Calculated properties

Compound	Symmetry	Theory	Result	experiment
BiGdO4	C2/c, No. 15	DFT (r2SCAN)	pressure coefficient dω/dp of the highest optical phonon 4.8 cm-1/GPa; Grüneisen parameter of the highest-frequency mode 1.02; lowest mode Grüneisen constant from 50 cm-1 upwards -0.7; bulk modulus (K) 135 GPa	-
koettigite (Zn3(AsO4)2·8H2O)	-	r2SCAN+rVV10	pressure coefficient dω/dp of the highest optical phonon -21.3 cm-1/GPa; Grüneisen parameter of the highest-frequency mode -0.29; lowest mode Grüneisen constant from 50 cm-1 upwards -0.36; bulk modulus (K) 47 GPa	-
GaNbO4	P2/c	DFT (r2SCAN)	pressure coefficient dω/dp of the highest optical phonon 4.3 cm-1/GPa; Grüneisen parameter of the highest-frequency mode 1.10; lowest mode Grüneisen constant from 50 cm-1 upwards -1.84; bulk modulus (K) 211 GPa	-
Ru7IrO16	Immm	DFT (r2SCAN)	pressure coefficient dω/dp of the highest optical phonon 5.0 cm-1/GPa; Grüneisen parameter of the highest-frequency mode 1.81; lowest mode Grüneisen constant from 50 cm-1 upwards -2.78; bulk modulus (K) 261 GPa	-
BIT (Bi4Ti3O12)	Aea2, No. 41	DFT (r2SCAN)	pressure coefficient dω/dp of the highest optical phonon 6.5 cm-1/GPa; Grüneisen parameter of the highest-frequency mode 0.64; bulk modulus (K) 83 GPa	-
Hf2NTi	Immm, No. 71	DFT (r2SCAN)	pressure coefficient dω/dp of the highest optical phonon 6.0 cm-1/GPa; Grüneisen parameter of the highest-frequency mode 1.56; lowest mode Grüneisen constant from 50 cm-1 upwards 0.48; bulk modulus (K) 165 GPa	-
D03 Fe3Ga	-	DFT (r2SCAN)	pressure coefficient dω/dp of the highest optical phonon 3.0 cm-1/GPa; Grüneisen parameter of the highest-frequency mode 1.60; lowest mode Grüneisen constant from 50 cm-1 upwards 1.6; bulk modulus (K) 154 GPa	-
alpha-pentatantalum trisilicide	-	DFT (r2SCAN)	pressure coefficient dω/dp of the highest optical phonon 3.1 cm-1/GPa; Grüneisen parameter of the highest-frequency mode 1.47; lowest mode Grüneisen constant from 50 cm-1 upwards 1.2; bulk modulus (K) 230 GPa	-
AgO6Y3	P-1, No. 2	DFT (r2SCAN)	pressure coefficient dω/dp of the highest optical phonon 5.8 cm-1/GPa; Grüneisen parameter of the highest-frequency mode 1.38; lowest mode Grüneisen constant from 50 cm-1 upwards -0.4; bulk modulus (K) 146 GPa	-
Mg5Pt10Si16	F-43m, No. 216	DFT (r2SCAN)	pressure coefficient dω/dp of the highest optical phonon 7.1 cm-1/GPa; Grüneisen parameter of the highest-frequency mode 2.06; lowest mode Grüneisen constant from 50 cm-1 upwards 0.39; bulk modulus (K) 141 GPa	-
beta-bismuth orthoniobate	-	DFT (r2SCAN)	pressure coefficient dω/dp of the highest optical phonon 2.4 cm-1/GPa; Grüneisen parameter of the highest-frequency mode 0.23; lowest mode Grüneisen constant from 50 cm-1 upwards -1.1; bulk modulus (K) 86 GPa	-
C40 vanadium disilicide	-	DFT (r2SCAN)	pressure coefficient dω/dp of the highest optical phonon 3.3 cm-1/GPa; Grüneisen parameter of the highest-frequency mode 1.43; lowest mode Grüneisen constant from 50 cm-1 upwards -0.2; bulk modulus (K) 187 GPa	bulk modulus = 167.2 GPa (single crystal, Hill average of measured single-crystal elastic constants)
ordered Ga0.5Al0.5P	P-4m2, No. 115	DFT (r2SCAN)	pressure coefficient dω/dp of the highest optical phonon 6.6 cm-1/GPa; Grüneisen parameter of the highest-frequency mode 1.34; lowest mode Grüneisen constant from 50 cm-1 upwards -1.0; bulk modulus (K) 89 GPa	-
BIrPd	Fdd2, No. 43	DFT (r2SCAN)	pressure coefficient dω/dp of the highest optical phonon 3.8 cm-1/GPa; Grüneisen parameter of the highest-frequency mode 1.30; lowest mode Grüneisen constant from 50 cm-1 upwards 1.2; bulk modulus (K) 248 GPa	-
Co3SiTi2	P6_3/mmc, No. 194	DFT (r2SCAN)	pressure coefficient dω/dp of the highest optical phonon 4.9 cm-1/GPa; Grüneisen parameter of the highest-frequency mode 2.19; bulk modulus (K) 214 GPa	-
PRuTa	Pnma, No. 62	DFT (r2SCAN)	pressure coefficient dω/dp of the highest optical phonon 2.6 cm-1/GPa; Grüneisen parameter of the highest-frequency mode 1.72; lowest mode Grüneisen constant from 50 cm-1 upwards 1.72; bulk modulus (K) 284 GPa	-
BaZrF6	Cmme	DFT (r2SCAN)	pressure coefficient dω/dp of the highest optical phonon 5.0 cm-1/GPa; Grüneisen parameter of the highest-frequency mode 0.55; bulk modulus (K) 60 GPa	-
HgSbAs	R3m	r2SCAN+rVV10	pressure coefficient dω/dp of the highest optical phonon -12.9 cm-1/GPa; Grüneisen parameter of the highest-frequency mode -0.75; lowest mode Grüneisen constant from 50 cm-1 upwards -0.75; bulk modulus (K) 14 GPa	-
BiCa2O4	Pbam, No. 55	DFT (r2SCAN)	pressure coefficient dω/dp of the highest optical phonon 4.7 cm-1/GPa; Grüneisen parameter of the highest-frequency mode 1.04; lowest mode Grüneisen constant from 50 cm-1 upwards 0.4; bulk modulus (K) 109 GPa	-
CGaSc3	Pm-3m, No. 221	DFT (r2SCAN)	pressure coefficient dω/dp of the highest optical phonon 6.8 cm-1/GPa; Grüneisen parameter of the highest-frequency mode 1.49; lowest mode Grüneisen constant from 50 cm-1 upwards 0.51; bulk modulus (K) 107 GPa	-
CaSi2O5	P-1	DFT (r2SCAN)	pressure coefficient dω/dp of the highest optical phonon 5.1 cm-1/GPa; Grüneisen parameter of the highest-frequency mode 0.56; lowest mode Grüneisen constant from 50 cm-1 upwards -0.08; bulk modulus (K) 118 GPa	CaSi2O5 (titanite A2/a, C2/c): bulk modulus = 178.2 GPa (isothermal, A2/a phase stable above about 0.2 GPa, K' fixed at 4, high-pressure X-ray diffraction)
Au2Lu	I4/mmm, No. 139	DFT (r2SCAN)	pressure coefficient dω/dp of the highest optical phonon 2.4 cm-1/GPa; Grüneisen parameter of the highest-frequency mode 2.20; lowest mode Grüneisen constant from 50 cm-1 upwards 1.9; bulk modulus (K) 119 GPa	-
Ba3Cu2O5	Immm, No. 71	DFT (r2SCAN)	pressure coefficient dω/dp of the highest optical phonon 6.5 cm-1/GPa; Grüneisen parameter of the highest-frequency mode 1.28; lowest mode Grüneisen constant from 50 cm-1 upwards 0.2; bulk modulus (K) 97 GPa	-
Y4PtGa12	Im-3m	DFT (r2SCAN)	pressure coefficient dω/dp of the highest optical phonon 4.2 cm-1/GPa; Grüneisen parameter of the highest-frequency mode 1.72; lowest mode Grüneisen constant from 50 cm-1 upwards 1.4; bulk modulus (K) 89 GPa	-
Ba4Hf3S10	I4/mmm, No. 139	r2SCAN+rVV10	pressure coefficient dω/dp of the highest optical phonon 7.8 cm-1/GPa; Grüneisen parameter of the highest-frequency mode 1.37; lowest mode Grüneisen constant from 50 cm-1 upwards 0.2; bulk modulus (K) 72 GPa	-
Mn2CoGa	Imm2	DFT (r2SCAN)	pressure coefficient dω/dp of the highest optical phonon 4.1 cm-1/GPa; Grüneisen parameter of the highest-frequency mode 1.70; lowest mode Grüneisen constant from 50 cm-1 upwards 1.29; bulk modulus (K) 115 GPa	-
cinnabar-type mercury(II) telluride	-	r2SCAN+rVV10	pressure coefficient dω/dp of the highest optical phonon -0.8 cm-1/GPa; Grüneisen parameter of the highest-frequency mode -0.13; lowest mode Grüneisen constant from 50 cm-1 upwards -0.9; bulk modulus (K) 26 GPa	HgTe (zincblende, F-43m): bulk modulus = 44 GPa
Ca4O5Zn	I4, No. 79	DFT (r2SCAN)	pressure coefficient dω/dp of the highest optical phonon 3.7 cm-1/GPa; Grüneisen parameter of the highest-frequency mode 0.95; lowest mode Grüneisen constant from 50 cm-1 upwards -1.2; bulk modulus (K) 116 GPa	-
yttrium aluminium monoclinic (Y4Al2O9)	P2_1/c, No. 14	DFT (r2SCAN)	pressure coefficient dω/dp of the highest optical phonon 5.5 cm-1/GPa; Grüneisen parameter of the highest-frequency mode 0.78; lowest mode Grüneisen constant from 50 cm-1 upwards -1.4; bulk modulus (K) 129 GPa	-
β-AuSe	C2/m	r2SCAN+rVV10	pressure coefficient dω/dp of the highest optical phonon -0.8 cm-1/GPa; Grüneisen parameter of the highest-frequency mode -0.09; lowest mode Grüneisen constant from 50 cm-1 upwards -0.8; bulk modulus (K) 26 GPa	-
wurtzite-stannite Cu2CdGeS4	Pmn21	DFT (r2SCAN)	pressure coefficient dω/dp of the highest optical phonon 7.0 cm-1/GPa; Grüneisen parameter of the highest-frequency mode 1.38; lowest mode Grüneisen constant from 50 cm-1 upwards -1.1; bulk modulus (K) 76 GPa	-
B2S4Sr	R-3, No. 148	DFT (r2SCAN)	pressure coefficient dω/dp of the highest optical phonon 6.8 cm-1/GPa; Grüneisen parameter of the highest-frequency mode 0.17; lowest mode Grüneisen constant from 50 cm-1 upwards -0.25; bulk modulus (K) 24 GPa	-